Formula & Space group & System & Functional & Remark & Result & measured \\
\hline
TaMoSi2As2 & P4mm & - & MS-PBEl & - & density of electronic states g(E) within roughly 0.2 eV on either side of the Fermi level 0.364 states/eV per atom & - \\
NbVPt2 & P4/mmm & - & DFT (PBEsol) & - & density of electronic states g(E) within roughly 0.2 eV on either side of the Fermi level 0.645 states/eV per atom; Fermi-surface average of vF 4.907 10⁵ m/s; Hill shear modulus 141.4 GPa; aggregate Young's modulus Y (VRH) 359.6 GPa; second-order elastic constant C11 372.6 GPa; second-order elastic constant C12 231.1 GPa & - \\
Mg2Sc2Cu & I4/mmm & - & DFT (PBEsol) & - & density of electronic states g(E) within roughly 0.2 eV on either side of the Fermi level 0.880 states/eV per atom; Hill shear modulus 29.14 GPa; aggregate Young's modulus Y (VRH) 74.66 GPa; second-order elastic constant C11 95.58 GPa; second-order elastic constant C12 37.45 GPa; second-order elastic constant C13 48.79 GPa & - \\
TiV5 & P-3m1 & - & hybrid DFT (HSE06) & - & density of electronic states g(E) within roughly 0.2 eV on either side of the Fermi level 1.175 states/eV per atom & - \\
ordered Co2Hf0.5Ti0.5Si2 & Cmmm & - & DFT (PBEsol) & - & density of electronic states g(E) within roughly 0.2 eV on either side of the Fermi level 0.523 states/eV per atom; Hill shear modulus 108.3 GPa; aggregate Young's modulus Y (VRH) 275.5 GPa; Poisson's ratio from the Hill-averaged bulk and shear moduli 0.271; longitudinal wave velocity of the polycrystalline aggregate 6.788 km s⁻¹; transverse sound velocity vt of the polycrystalline aggregate 3.803 km s⁻¹ & - \\
VTaC & P2_1/m & at the lattice parameters of TiTaC & r²SCAN+SOC & - & density of electronic states g(E) within roughly 0.2 eV on either side of the Fermi level 0.372 states/eV per atom & - \\
WSi & P4/nmm & uniaxially strained by +1% along [100] & OFR2 & - & density of electronic states g(E) within roughly 0.2 eV on either side of the Fermi level 0.255 states/eV per atom; Fermi-surface average of vF 4.637 10⁵ m/s; E(ε) − E(0) 1.155 meV per atom; longitudinal stress in uniaxial tension (+) or compression (−) 2.700 GPa & - \\
GePb9 & R3m & - & hybrid DFT (HSE06) & doubtful & density of electronic states g(E) within roughly 0.2 eV on either side of the Fermi level 0.234 states/eV per atom & - \\
BaIr2Cu & R3m & - & r²SCAN-L & - & density of electronic states g(E) within roughly 0.2 eV on either side of the Fermi level 1.083 states/eV per atom; Fermi-surface average of vF 2.382 10⁵ m/s & - \\
YAu2Al2 & I4/mmm & - & r²SCAN+SOC & - & density of electronic states g(E) within roughly 0.2 eV on either side of the Fermi level 0.472 states/eV per atom & - \\
TaV5 & P-3m1 & - & hybrid DFT (HSE06) & - & density of electronic states g(E) within roughly 0.2 eV on either side of the Fermi level 1.193 states/eV per atom & - \\
cubic BaMoO3 & - & - & HSE12s+SOC & - & density of electronic states g(E) within roughly 0.2 eV on either side of the Fermi level 0.327 states/eV per atom & - \\
ScTiO & P4/nmm & - & DFT (r2SCAN) & - & density of electronic states g(E) within roughly 0.2 eV on either side of the Fermi level 0.714 states/eV per atom; isotropically averaged Drude plasma energy 3.936 eV; ħω_p,ab 4.086 eV; c-axis Drude plasma frequency 3.617 eV; ρ × λ (directional average) 11.36 10⁻¹⁶ Ω m²; basal-plane ρλ 10.77 10⁻¹⁶ Ω m² & - \\
BaLaIr2Ge6 & Amm2 & at the lattice parameters of BaSrIr2Ge6 & hybrid DFT (HSE06) & - & density of electronic states g(E) within roughly 0.2 eV on either side of the Fermi level 0.253 states/eV per atom & - \\
L12 Mn3Ge & Pm-3m & biaxially strained by -2% in the (001) plane & HSEsol & - & density of electronic states g(E) within roughly 0.2 eV on either side of the Fermi level 0.613 states/eV per atom; degree of spin polarisation around EF -59.18 %; largest atomic spin magnetic moment 4.209 μB & unstrained Mn3Ge (Pm-3m): ordered moment 0.87 μB (powder, for Mn, saturation magnetisation per Mn) \\
NiPtCu8 & P4/m & - & hybrid DFT (HSE06) & doubtful & density of electronic states g(E) within roughly 0.2 eV on either side of the Fermi level 0.298 states/eV per atom & - \\
Ta2CrTiMn2 & C2/m & on the lattice of Ta2CrMn2Co & BLYP & - & density of electronic states g(E) within roughly 0.2 eV on either side of the Fermi level 1.043 states/eV per atom & - \\
L12 Ni3Sn & Pm-3m & uniaxially strained by +0.8% along [001] & HISS & - & density of electronic states g(E) within roughly 0.2 eV on either side of the Fermi level 0.297 states/eV per atom; Fermi-surface average of vF 3.280 10⁵ m/s; E(ε) − E(0) 0.350 meV per atom; longitudinal stress in uniaxial tension (+) or compression (−) 1.282 GPa & - \\
fluorite-type PtAl2 & Fm-3m & +1.2% uniaxial strain along [111] & hybrid DFT (HSE06) & - & density of electronic states g(E) within roughly 0.2 eV on either side of the Fermi level 0.337 states/eV per atom; Fermi-surface average of vF 11.71 10⁵ m/s; E(ε) − E(0) 1.498 meV per atom; longitudinal stress in uniaxial tension (+) or compression (−) 2.111 GPa & - \\
HfFeNiSi2 & I-4m2 & -2.4% uniaxial strain along [001] & MS-B86bl & - & density of electronic states g(E) within roughly 0.2 eV on either side of the Fermi level 0.506 states/eV per atom; E(ε) − E(0) 7.154 meV per atom; longitudinal stress in uniaxial tension (+) or compression (−) -6.754 GPa & - \\
HgBe3Se3Te & P3m1 & - & mTASK & - & density of electronic states g(E) within roughly 0.2 eV on either side of the Fermi level 0.333 states/eV per atom & - \\
TaRuN2 & Pmma & - & mBEEF & - & density of electronic states g(E) within roughly 0.2 eV on either side of the Fermi level 0.469 states/eV per atom & - \\
Nb2TaMo & Cmm2 & - & hybrid DFT (HSE06) & - & density of electronic states g(E) within roughly 0.2 eV on either side of the Fermi level 0.841 states/eV per atom; Fermi-surface average of vF 5.472 10⁵ m/s & - \\
SrAgZnSi2 & I-4m2 & - & DFT (PBEsol) & - & density of electronic states g(E) within roughly 0.2 eV on either side of the Fermi level 0.232 states/eV per atom; Hill shear modulus 52.65 GPa; aggregate Young's modulus Y (VRH) 129.4 GPa; second-order elastic constant C11 145.0 GPa; second-order elastic constant C12 32.41 GPa; second-order elastic constant C13 52.56 GPa & - \\